{"formula": "Ba3Ca4", "sg": "I4/mmm", "case": "(107) surface", "xc": "r2SCAN meta-GGA", "surface energy σ [J/m2]": 0.41}
{"formula": "orthorhombic CaAg6Al6", "sg": "Immm", "xc": "r2SCAN meta-GGA", "mean atomic volume [A^3/atom]": 17.6}
{"formula": "CaMg(AsO4)F", "sg": "C2/c", "xc": "HSE06 hybrid DFT", "net magnetic moment μ [μB/atom]": 0.00}
{"formula": "monoclinic NbO(PO4)", "sg": "Cc", "xc": "r2SCAN meta-GGA", "mean atomic volume [A^3/atom]": 12.9, "observed": "NbO(PO4) (P4/n): volume 11.97 Å³/atom (diffraction)"}
{"formula": "trigonal CdAs2O6", "sg": "P-31m", "xc": "an optimally tuned hybrid (PBE-based)", "optimally tuned short-range exact-exchange fraction [%]": 26.6, "spread Ω of the Wannier function used in the optimal tuning [Å²]": 0.90}
{"formula": "Li2BaMnV2O8", "sg": "P-3", "xc": "Boltzmann equation in r2SCAN+U", "relative contribution of phonon coherences to the lattice thermal conductivity at 300 K (BTE, r2SCAN+U) [%]": 11.00, "mean relative phonon linewidth at 300 K (r2SCAN+U) [%]": 2.3}
{"formula": "monoclinic MgZn2Te3", "sg": "Cc", "xc": "HSE06 hybrid DFT", "HSE06 birefringence at 248 nm": 0.066, "real part of the complex refractive index at 248 nm from HSE06 bands": 3.61}
{"formula": "monoclinic Zn2Si2SbP3", "sg": "C2", "xc": "AMSET without the carriers' screening of phonons (r2SCAN's bands fitted to HSE06's, with spin-orbit coupling)", "hole mobility at 600 K (AMSET) [cm²/(V s)]": 137, "Seebeck coefficient calculated with AMSET at 600 K and a hole concentration of 10¹⁹ cm⁻³ [μV K⁻¹]": 363, "hole mobility μ_h at 600 K along the second-highest-mobility axis (AMSET) [cm²/(V s)]": 131, "inverse hole lifetime due to polar phonons in the impurity-free crystal at 600 K [per ps]": 23.3, "fraction of hole scattering due to polar phonons in the pure crystal at 600 K [%]": 88, "electrical conductivity σ computed with AMSET for 10¹⁹ cm⁻³ hole doping at 600 K [S/cm]": 115}
{"formula": "(100) cubic VCoSb surface", "sg": "F-43m", "xc": "r2SCAN meta-GGA", "E_vac − E_F [eV]": 3.97}
{"formula": "trigonal IrTe2", "xc": "G0W0@r2SCAN", "hot-electron lifetime at 2 eV (G0W0) [fs]": 14.1, "inelastic mean free path of electrons at 2 eV from one-shot GW [nm]": 7.6, "inelastic mean free path of electrons at 5 eV from one-shot GW [nm]": 2.2, "hot-hole lifetime at 2 eV (G0W0) [fs]": 3.6, "inelastic mean free path (IMFP) of 2 eV holes from G₀W₀ [nm]": 1.1}
{"formula": "CdRh2O4", "sg": "Fd-3m", "case": "(311) surface", "xc": "r2SCAN meta-GGA", "surface energy σ [J/m2]": 1.71}
{"formula": "tetragonal Sc2BiO", "sg": "P4/nmm", "xc": "r2SCAN, with independent particles", "film k at 193 nm": 1.91, "n_film(193 nm)": 1.29}
{"formula": "rhombohedral CuGaF6", "sg": "R-3", "xc": "r2SCAN+U", "remark": "without scattering by spins", "r2SCAN+U phonon thermal conductivity in the a direction at 300 K from Boltzmann transport theory [W/(m K)]": 12.07, "lattice thermal conductivity along the b axis at 300 K (BTE, r2SCAN+U) [W/(m K)]": 12.07, "c-axis lattice thermal conductivity at 300 K from the Boltzmann transport equation with r2SCAN+U [W/(m K)]": 17.74, "maximum directional κ_L at 300 K from the r2SCAN+U phonon Boltzmann transport equation [W/(m K)]": 17.74, "orientation-averaged κ_ph at 300 K with all elements monoisotopic (Boltzmann transport, r2SCAN with a Hubbard U correction) [W/(m K)]": 14.01}
{"formula": "ZrSi2O6", "sg": "C2/c", "xc": "AMSET (on r2SCAN's bands)", "μ_n (photodiode) [cm²/(V s)]": 2.3, "mobility μ_p of holes in the photodiode material [cm²/(V s)]": 4.4}
{"formula": "rhombohedral SrCa2V2O8", "sg": "R-3", "xc": "r2SCAN+U", "net magnetic moment μ [μB/atom]": 0.00}
{"formula": "hexagonal AlSe", "sg": "P63/mmc", "xc": "Boltzmann equation in r2SCAN+rVV10", "wave-like tunneling fraction of the lattice thermal conductivity at 300 K from the Boltzmann transport equation with r2SCAN [%]": 0.00, "lattice thermal conductivity anisotropy ratio κ_max/κ_min at 300 K (BTE, r2SCAN)": 17.69, "smallest eigenvalue of the κ_L tensor at 300 K (r2SCAN-BTE) [W/(m K)]": 1.99, "average frequency-normalised phonon linewidth at 300 K (Boltzmann transport, r2SCAN) [%]": 0.60, "orientation-averaged phonon thermal conductivity at 300 K from r²SCAN Boltzmann transport calculations [W/(m K)]": 24.12}